Computed values

Formula; Symmetry; Case; Theory; Remark; Result; experimental value
hexagonal Br2INa; P6_3/mmc; -; SCAN+rVV10; -; conduction-band effective mass 0.45 m0; -
hexagonal CrN2; P6_3/mmc; neutral O interstitial (O_i), N-rich limit, 54-atom supercell; DFT-PBEsol; -; ΔEf 5.3 eV; -
orthorhombic As2Ga3In2Sb3; Imm2; -; DFT-PBEsol; -; Debye temperature from elastic constants 241.4 K; -
rhombohedral Ba2BiCaO6; R-3; neutral Ba-site vacancy (V_Ba), cell size N_atoms = 30; DFT (r2SCAN); -; DOS near EF (about ±0.4 eV) 0.972 states/eV per atom; -
RbKCd2As2; P-3m1; -; DFT-PBEsol; -; lowest zone-center optical phonon frequency (negative if imaginary) 38.84 1/cm; -
delafossite CuO2Sc; R-3m; -; r²SCANh; -; "computed largest gap near EF 3.329 eV; computed highest occupied to lowest unoccupied eigenvalue gap 3.329 eV"; optical gap 3.88 eV (3-layer polytype, powder, UV-vis absorption spectra)
Zr2IrPtSi2; Pmn21; (100) surface, 3.9 Å film; DFT-PBEsol; -; WF 4.3 eV; -
(010) triclinic MoNb3Ta surface; P-1; 10.3 Å thick; hybrid DFT (HSE06); doubtful: it includes the strain energy of another functional's geometry; E_surf 2.6 J/m²; -
PtAgCuAl9; P4mm; neutral Pt-on-Cu antisite, 48-atom cell; DFT (r2SCAN); -; "mean outward relaxation of the nearest neighbours around the defect 0.021 Å; largest displacement of a host atom 0.047 Å"; -
Lu2Te3; Fddd; neutral H interstitial, 40-atom cell, Te-rich; DFT-PBEsol; doubtful; ΔEf 1.0 eV; -
tetragonal Br4CsI2KTa; I-4m2; -; DFT (r2SCAN); -; atomic volume 37 Å³ per atom; -
BaSrTe2; R3m; (11-20) surface, 11.7 Å film; DFT-PBEsol; -; computed energy band gap 1.7 eV; -
trigonal AgAuPdSn2; P3m1; -; hybrid DFT (HSE06); -; computed energy band gap 0.0 eV; -
MgCdSSe; P3m1; (11-20) surface, 10.4 Å film; DFT (LDA); -; valence band maximum below the vacuum level 6.3 eV; -
SrZn2P2; I4/mmm; -; DFT (r2SCAN); -; atomic volume 20 Å³ per atom; -
(100) tetragonal Hf3Sb surface; I-4; 11.1 Å thick; HSE03; -; DOS near EF (about ±0.2 eV) 0.500 states/eV per atom; -
Rb2NaNiF6; Fm-3m; (110) surface, 11.8 Å film; r²SCAN+rVV10; -; magnetization M 0.2 μ_B/atom; -
orthorhombic FeNZr3; Cmcm; -; DFT-PBEsol; -; K0 175 GPa; -
orthorhombic S2Sc3Se; Immm; -; r²SCAN+SOC; -; atomic volume 19 Å³ per atom; -
rhombohedral B2KO6Sb; R-3; Mo substituting for Sb (Mo_Sb), on 1 of 4 sublattice sites; HISS; -; "computed largest gap near EF 3.132 eV; computed highest occupied to lowest unoccupied eigenvalue gap 3.132 eV; total magnetization of the cell 1 μB; largest single-site spin moment (m_max) 0.640 μB"; -
rock-salt MgSe; Fm-3m; Ir substituting for Mg, 1 in 16; DFT (r2SCAN); -; ΔE_sub 4.6 eV; -
tetragonal Au2RhSc; P4/mmm; Hf substituting for Sc (Hf_Sc), on 1 of 8 sublattice sites; SevenNet-0 (machine-learned potential); -; ΔE_sub 0.1 eV; -
MnPdNiGa; I-4m2; -; DFT-PBEsol; -; atomic volume 13 Å³ per atom; -
SnZr2; -; (100) slab, thickness ≈ 8 Å; DFT (LDA); -; DOS near EF (about ±0.2 eV) 1.323 states/eV per atom; -
tetragonal ordered Mg0.75Zn0.25La; P4/mmm; neutral La-site vacancy (V_La) (14-fold site), 32-atom supercell, referenced to the pure elements; hybrid DFT (HSE06); doubtful: it includes the strain energy of another functional's geometry; ΔEf 1.9 eV; -
tetragonal Au2BaBiSb; P4/nmm; -; DFT (r2SCAN); -; atomic volume 28 Å³ per atom; -
monoclinic Co3Rh3Ru2; P2/m; -; DFT (r2SCAN); -; magnetization M 1.2 μ_B/atom; -
(101) tetragonal Au2NiZn3 surface; P4/mmm; 8.6 Å thick; hybrid DFT (HSE06); -; DOS near EF (about ±0.2 eV) 0.254 states/eV per atom; -
hexagonal BaPPd; P-6m2; -; optPBE-vdW; -; computed energy band gap 0.0 eV; -
tetragonal CrHf2Ir; P4/mmm; -; WC; -; magnetization M 0.2 μ_B/atom; -
cubic BiCuZn; F-43m; -; HISS; -; "DOS near EF (about ±0.2 eV) 0.252 states/eV per atom; ⟨vF⟩ 11.88 10⁵ m/s"; -
(100) monoclinic AuCl2K surface; C2/m; 12.2 Å thick; HISS; doubtful: it includes the strain energy of another functional's geometry; E_surf 0.1 J/m²; -